DFT results

triclinic LiZn<sub>6</sub>Mo<sub>16</sub>TcO<sub>56</sub> in P1 by DFT-HSE06 => theoretical band gap 1.89 eV
orthorhombic BaCaSiO<sub>4</sub> in Pnma by DFT-HSE06 => theoretical band gap 5.49 eV
rhombohedral TlCrS<sub>2</sub> in R-3m by DFT-HSE06 => theoretical band gap 0.23 eV
KBaZrTaO6 in F-43m by DFT-HSE06 => theoretical band gap 4.14 eV
RaCu16Hg7Ge8S32 in P-42m by r2SCANh => theoretical band gap 0.93 eV
rhombohedral RaBa<sub>23</sub>Bi<sub>15</sub>O<sub>61</sub>(NO<sub>3</sub>) in R3m by DFT-HSE06 => theoretical band gap 1.57 eV
orthorhombic silver metaantimonate in Pnn2 by DFT-HSE06 => theoretical band gap 2.21 eV; vs measured: AgSbO3 (phase not stated): band gap 2.58 eV
monoclinic K<sub>3</sub>Au<sub>3</sub>Br<sub>8</sub> in C2/c by r2SCAN+rVV10 => theoretical band gap 0.48 eV
orthorhombic Na<sub>3</sub>Er<sub>4</sub>CuPd<sub>24</sub>O<sub>32</sub> in Imm2 by DFT-HSE06 (remark: 4f levels left out) => theoretical band gap 0.50 eV
trigonal InCrNbO<sub>7</sub> in P-3 by DD-r2SCANH with spin-orbit coupling => theoretical band gap 4.36 eV
rhombohedral BaSr<sub>4</sub>O<sub>5</sub> in R-3m by DFT-r2SCAN => theoretical band gap 3.12 eV
ZnSn3O7 in P-1 by DFT-HSE06 => theoretical band gap 2.87 eV
orthorhombic Sr<sub>4</sub>SiTeSe in I2<sub>1</sub>2<sub>1</sub>2<sub>1</sub> by DFT-HSE06 => theoretical band gap 1.35 eV
triclinic stannic iodate in P-1 by DFT-HSE06 => theoretical band gap 4.21 eV; vs measured: band gap 3.96 eV
cubic LiBeN in F-43m by TASK => theoretical band gap 4.06 eV
monoclinic CrV<sub>3</sub>O<sub>9</sub> in C2/c by DFT-HSE06 => theoretical band gap 3.09 eV
Sr3Sc4O9 in R3 by DFT-HSE06 => theoretical band gap 5.13 eV
cubic Cs<sub>2</sub>Sn<sub>2</sub>O<sub>3</sub> in I2<sub>1</sub>3 by DFT-HSE06 => theoretical band gap 2.21 eV
tetragonal Mn<sub>2</sub>Al in I4/mmm by DFT-r2SCAN => theoretical band gap 0.00 eV
c-boron nitride by DFT-HSE06 => theoretical band gap 5.80 eV; vs measured: band gap 6.4 eV (zincblende, 300 K)
Zr10Ni4Pt6In6Sb3Te in P1 by DFT-r2SCAN => theoretical band gap 0.00 eV
monoclinic Cs<sub>8</sub>HfMo<sub>6</sub>O<sub>24</sub> in C2/m by DFT-HSE06 => theoretical band gap 5.58 eV
SnGe2Si in R3 by DFT-HSE06 => theoretical band gap 0.29 eV
orthorhombic Al<sub>5</sub>O<sub>6</sub>(AsO<sub>4</sub>) in Pmn2<sub>1</sub> by G0W0 with spin-orbit coupling => theoretical band gap 7.42 eV